Formula  Symmetry  System  experiment  Functional  Remark  Result
ZrHf2S6  -  ultrathin sheet  -  vdW-DF-cx  -  calculated band gap 1.06 eV
barium diazenide  I4/mmm  -  -  PBEsol+D3(BJ)  -  calculated band gap 0.00 eV
GaIn3PSb2As  Pm  -  -  PET-OMat-S (machine-learned potential)  -  bulk modulus 46 GPa
spinel nickel orthogermanate  -  under biaxial strain of +1.5% in the (001) plane  -  PBEsol0  -  calculated band gap 4.27 eV
ordered Cd0.5Zn0.5Te  P3m1  uniaxially strained by +0.75% along [11-20]  -  bond-order (force field)  -  energy relative to the unstrained cell 0.312 meV/atom; uniaxial stress, positive in tension 0.401 GPa
ordered Sb2Se0.75Te0.25  P3m1  under biaxial strain of -1.2% in the (0001) plane  -  PBE  -  energy relative to the unstrained cell 1.682 meV/atom; mean in-plane stress, positive in tension -0.794 GPa
akimotoite (MgSiO3)  R-3  -  MgSiO3 (Pbca): electronic permittivity = 2.66 (along c, 60 K, polarised infrared reflectance); MgSiO3 (enstatite (orthorhombic)): refractive index = 1.65 (at 589 nm, single value); MgSiO3 (enstatite, Pbca): size of the birefringence = 0.009 (single crystal, at 589 nm, natural gem mineral)  LDA  -  lowest optical phonon at the zone centre (negative if imaginary) 295.8 cm⁻¹; mean electronic relative permittivity 3.125; long-wavelength refractive index (mean over directions) 1.768; birefringence (extraordinary less ordinary index) -0.035
GaAl2Bi3  P3m1  -  -  r2SCAN+D3(BJ)  doubtful  density of states within about 0.2 eV of the Fermi level 0.014 states/eV per atom
CdInAlO4  R3m  under biaxial strain of -0.75% in the (0001) plane  -  LAK  -  volume 12.5 Å³ per atom
AuSbPBr  P3m1  -  -  r2SCAN+D4  -  volume 25.8 Å³ per atom
Na4V2O7  C2/m  -  -  r2SCAN  -  largest spin moment on one atom 0.000 μB
Nowotny–Juza LiCdP  -  -  -  revPBE  -  mean electron effective mass 0.07 electron masses
Nb4VC2N3  P-6m2  -  -  PBE  -  lattice constant a 2.965 Å; lattice constant c 14.12 Å; density 7.549 g/cm³; mean distance to the nearest neighbour 2.199 Å
α-trisilicon tetranitride  P31c  -  optical gap = 5.6 eV (powder, diffuse reflectance edge)  HSE06@PBE  -  calculated band gap 6.10 eV
BaSrLaRuO6  R3  under biaxial strain of -4.5% in the (0001) plane  -  SevenNet-l3i5+D3(BJ) (machine-learned potential)  -  volume 15.3 Å³ per atom
germanium(II) sulfide  Pnma  lattice fixed to that of GeSe  unstrained GeS (orthorhombic, Pnma): band gap = 1.65 eV (direct)  LDA  -  calculated band gap 1.19 eV